{"formula": "trigonal GaIn₃Te₄", "sg": "P3m1", "case": "-1% biaxial strain in the (0001) plane", "xc": "PBE+D3(BJ)", "mean atomic volume [Å³ per atom]": 33.0}
{"formula": "orthorhombic Mo₃WS₈", "sg": "Pmm2", "case": "-2.4% biaxial strain in the (010) plane", "xc": "PBE+D3(BJ)", "hole effective mass (harmonic mean over directions) [m0]": 0.820, "E_strained − E_unstrained [meV/atom]": 19.68, "average in-plane stress (tensile positive) [GPa]": -7.624}
{"formula": "beta-quartz silicon(IV) oxide", "case": "-0.5% uniaxial strain along [0001]", "xc": "PBE", "a-axis lattice constant [Å]": 5.117, "c lattice constant [Å]": 5.560, "ρ [g/cm^3]": 2.374, "mean nearest-neighbour distance [Å]": 1.622, "minimum first-shell distance around O [Å]": 1.622, "longest O bond length in the first coordination shell [Å]": 1.622, "experiment": "unstrained SiO2 (high quartz, P6222): density 2.52 g/cm³ (theoretical density, high-temperature phase); unstrained SiO2 (high-quartz, P6422): a = 5.02, c = 5.48 Å (high-temperature form)"}
{"formula": "rhombohedral SnSiGe₂", "sg": "R3m", "case": "+1% biaxial strain in the (10-10) plane", "xc": "PET-OMAD-S (machine-learned potential)", "mean atomic volume [Å³ per atom]": 25.0}
{"formula": "Pb2ZrSnO6", "sg": "P4mm", "xc": "HSE06", "calculated band-gap energy [eV]": 3.49}
{"formula": "rhombohedral ZnY₂O₄", "sg": "R3m", "case": "-4.5% biaxial strain in the (11-20) plane, other dimensions held", "xc": "PBE", "effective mass of electrons [m0]": 0.41}
{"formula": "hexagonal cupric selenide", "xc": "r²SCAN", "mean atomic volume [Å³ per atom]": 19.9, "experiment": "volume 19.31 Å³/atom (diffraction)"}
{"formula": "trigonal AlGaNAs", "sg": "P3m1", "case": "-3% biaxial strain in the (0001) plane", "xc": "r²SCAN", "calculated band-gap energy [eV]": 0.00}
{"formula": "MoW₂Se₆", "case": "ultrathin sheet", "xc": "HSE06@PBE", "VBM depth below vacuum [eV]": 5.31}
{"formula": "zinc-blende gallium monoarsenide", "sg": "F4̄3m", "case": "+2.25% shear strain between [110] and [001]", "xc": "Tersoff (force field)", "remark": "without LO-TO splitting", "highest-frequency Γ mode without LO–TO splitting [1/cm]": 350, "experiment": "unstrained GaAs (F-43m): highest zone-centre phonon 268.2 cm⁻¹ (far-infrared ellipsometry)"}
{"formula": "trigonal Zn₇CdS₆Te₂", "sg": "P3m1", "case": "+0.5% biaxial strain in the (11-20) plane", "xc": "HSE06@PBE", "calculated band-gap energy [eV]": 0.91}
{"formula": "InB7N8", "sg": "Imm2", "xc": "r2SCAN+D3(BJ)", "electronic density of states near the Fermi level (within about 0.4 eV) [states/eV per atom]": 0.039}